DFT (PBE) run on tetragonal scheelite bismuth orthovanadate (I41/a), initial space group I41/a finished: lattice constant a = 5.171 Å, lattice constant c = 11.77 Å, density = 6.837 g/cm³, mean distance to the nearest neighbour = 1.859 Å, shortest distance from Bi to another atom = 2.453 Å; vs experimental value: a = 5.147, c = 11.722 Å (tetragonal scheelite type); BiVO4 (pucherite, Pbcn): density = 6.63 g/cm³ (calculated from unit cell, X-ray)
HSE06@PBE run on Rb2PtSi2 (P-3m1) finished: calculated band gap = 0.41 eV
rev-vdW-DF2 run on TiMo2WTe8 (Pmm2), +3% biaxial strain parallel to (010) finished: longest distance from W to its first shell of neighbours = 2.757 Å, strain normal to the (010) plane = -2.059 %
DFT (PBE) run on TaMoCo6 (P-6m2), -2.25% biaxial strain parallel to (0001) finished: calculated band gap = 0.00 eV
DFT (PBE) run on TaNi3 (I4/mmm), keeping the TaPd3 lattice finished: net magnetic moment = 0.00 μB/atom
DFT (PBE) run on CoWP (Pnma), +3% [100]/[010] shear strain finished: calculated band gap = 0.00 eV
DFT (r2SCAN) run on stishovite (silicon(IV) oxide) (P42/mnm) finished: static dielectric constant = 10.6; vs experimental value: SiO2 (amorphous): static permittivity = 3.78 (298 K)
WC run on Mg2CdZnO4 (P3m1), -2% biaxial strain parallel to (11-20) finished: energy relative to the unstrained cell = 3.945 meV/atom, mean in-plane stress, positive in tension = -2.285 GPa
DFT (PBE) run on niobia (Nb2O5) (Pmmn) (remark: doubtful: it includes the strain energy of another functional's geometry) finished: formation energy = -2.70 eV/atom; vs experimental value: Nb2O5 (phase not stated): formation enthalpy = -1905.8 kJ/mol
DFT (PBE) run on CsYTi2O6 (P4/mmm), at 5 GPa finished: lattice constant a = 3.951 Å, lattice constant c = 7.749 Å, density = 5.676 g/cm³, mean distance to the nearest neighbour = 2.100 Å, shortest distance from O to its first shell of neighbours = 1.899 Å, longest distance from O to its first shell of neighbours = 1.994 Å
DFT (PBE) run on cubic barium titanium oxide finished: formation energy = -3.09 eV/atom; vs experimental value: BaTiO3 (P4mm): formation enthalpy = -1653 kJ/mol, or -3.4266 eV/atom (298 K)
DFT (PBE) run on ZrSnSe4, sheet, isotropic in-plane strain of -0.75% finished: work function = 5.81 eV
DFT (PBEsol) run on BaAlGeH (P3m1) finished: formation energy = -0.58 eV/atom
DFT (PBE) run on ordered In0.25Ga0.75Sb (R3m) finished: volume = 31.6 Å³/atom
DFT (PBEsol) run on PdAs (Cmc21) finished: formation energy = -0.34 eV/atom
SevenNet-0 (machine-learned potential) run on GeZr2TiO8 (I-4) finished: formation energy = -2.88 eV/atom
LAK run on PtPd2NiSi4 (Pm) finished: density of states within about 0.2 eV of the Fermi level = 0.257 states/eV per atom
DFT (PBE) run on bcc metallic lithium finished: density of states within about 0.2 eV of the Fermi level = 0.481 states/eV per atom, mean Fermi velocity = 8.348 10⁵ m/s, shear modulus (Hill average) = 4.45 GPa, Young's modulus (Hill average) = 12.10 GPa, elastic constant C11 = 15.24 GPa, elastic constant C12 = 13.77 GPa; vs experimental value: shear modulus = 4 GPa (298 K, Hill average of elastic constants measured by nanoindentation), Young's modulus = 11.7 GPa (bcc), C11 = 13.5 GPa (cubic, single crystal, 298 K, adiabatic), C12 = 11.4 GPa (single crystal, 298 K, adiabatic)
DFT (PBEsol) run on La3TiAl2O9 (P4/mmm) finished: density = 6.568 g/cm³, mean distance to the nearest neighbour = 2.048 Å, lattice constant a = 3.823 Å, lattice constant c = 11.46 Å, mean distance from the Ti site to its 6 nearest neighbours = 1.943 Å
DFT (PBE) run on ZrPbSi2O8 (Pmmm), at 10 GPa finished: calculated smallest direct gap = 0.621 eV
rSCAN run on BaSrZr2O6 (Fm-3m) (remark: doubtful: it includes the strain energy of another functional's geometry) finished: formation energy = -3.61 eV/atom
MACE-MPA-0 (machine-learned potential) run on ordered AlSb0.5As0.5 (Pmn21) finished: shear modulus (Hill average) = 28.24 GPa, Young's modulus (Hill average) = 73.54 GPa, Poisson's ratio (Hill average) = 0.302, Vickers hardness (empirical estimate) = 4.264 GPa, longitudinal speed of sound in a polycrystal = 5.019 km/s, transverse speed of sound in a polycrystal = 2.672 km/s
GFN1-xTB (tight binding) run on ordered Mo0.5W0.5S2 (P-6m2), -0.8% biaxial strain parallel to (0001) (remark: doubtful: it relaxed to a cell whose proportions differ from the given one's by over 8%) finished: volume = 17.1 Å³/atom
DFT (PBEsol) run on Sc2AlN3 (I-4m2) finished: mean electron effective mass = 0.64 m_e